crystal	space group	theory	result	lab value
C34H44	#2	HSE06+D3	unit-cell edge length a 5.346 angstrom; b 8.503 angstrom; unit cell dimension c 14.92 angstrom; crystal density 1.167 g/cm3; ⟨dNN⟩ 1.128 angstrom; minimum first-shell distance around C 1.080 angstrom	a = 5.392, b = 8.66, c = 15.19 Å (single crystal, 223.2 K, single-crystal X-ray diffraction, on the paper's own axes)
CoCu	#38	PET-OMat-S (machine-learned potential)	ΔEf 0.11 eV per atom	-